Simulation summary

| compound | space group | system | expt. | functional | remark | calculated electronic band gap [eV] |
|---|---|---|---|---|---|---|
| MgCdI4 | P21/m | - | - | PBE+D3(BJ) | - | 2.45 |
| ScAg | - | (110) film, about 12 Å thick | - | DFT (PBE) | - | 0.00 |
| tin diselenide | I-42d, #122 | (110) facet, 8.2 Å thin film | bulk SnSe2 (P-3m1): band gap 1.0 eV | r²SCAN+rVV10 | - | 1.44 |
| Cs3OCl | Pnma | - | - | DFT (PBE) | - | 1.58 |
| ordered W0.5Mo0.5S1.75Se0.25 | Pm, #6 | atomically thin sheet, number of layers: 1 | - | PBE+D3(BJ) | - | 1.73 |
| AlIn2B3N6 | Cm | - | - | DFT (PBEsol) | - | 1.06 |
| rutile-type silica | - | (100) facet, 6.3 Å thin film | bulk SiO2 (P42/mnm): optical gap 8.75 eV (single crystal, 290 K, optical absorption threshold) | DFT (PBE) | - | 4.61 |
| Br4 Cs1 I2 Rb1 Sn1 | I-4m2, #119 | - | - | hybrid DFT (HSE06) | - | 1.57 |
| ordered Cd0.25Hg0.25Zn0.5S | P3m1, #156 | (11-20) facet, 7.9 Å thin film | - | DFT (PBE) | - | 1.84 |
| Ge1 Mo2 Si5 W1 | Cm, #8 | - | - | LDA (VWN) | - | 0.00 |
| ordered In0.25Ga0.75P0.5As0.5 | Cm, #8 | (010) facet, 4.0 Å thin film | - | HSE06@PBE | - | 2.32 |
| BeO | P42/mnm | (001) surface, 9.4 Å film | bulk BeO (P63mc): band gap 10.59 eV (ground-state structure, not zinc-blende; at Γ) | HSEsol | - | 7.00 |
| 1T-HfS2 | P-3m1 | - | band gap 1.96 eV (1T octahedral layered) | hybrid DFT (HSE06) | - | 1.61 |
| Al1 In2 N3 | Cmc2_1, #36 | - | - | DFT (PBEsol) | - | 0.95 |
| B1 C5 Li1 | Amm2, #38 | - | - | SCAN | - | 0.00 |
| NbBiCl | P3m1 | sheet, 1 layer | - | PBE+D3(BJ) | - | 0.00 |
| hexagonal germanium dioxide | - | - | band gap 6.6 eV (hexagonal, quartz type) | GW (G₀W₀@PBE) | - | 5.69 |
| Al1 As2 Ga2 P1 | Imm2, #44 | (010) facet, 11.9 Å thin film | - | HSE06@PBE | - | 1.57 |
| dicalcium nitride | - | (11-20)-oriented film, roughly 9 Å in thickness, outermost Ca sites occupied by Ba | - | r²SCAN+rVV10 | - | 0.00 |
| ordered Sn0.5Ge0.5O2 | P2_1/c, #14 | - | - | PBE0@PBE | - | 3.16 |
| B2 N1 P1 | - | (11-20)-oriented film, ca. 7 Å thick, in the ordered crystal's own setting | - | PBEsol+D3 | doubtful: the gap is so narrow that the bands may be crossed or inverted | 0.08 |
| ordered Mg0.5Cd0.5In2O4 | F-43m, #216 | - | - | DFT (r2SCAN) | - | 1.84 |
| ordered Zn0.5Cd0.5S | P-4m2, #115 | - | - | DFT (PBEsol) | - | 1.37 |
| ordered In0.5Ga1.5O3 | R3, #146 | - | In0.5Ga1.5O3 (alloy): band gap 4.55 eV (film) | HSE06+D3(BJ)-ATM | - | 3.88 |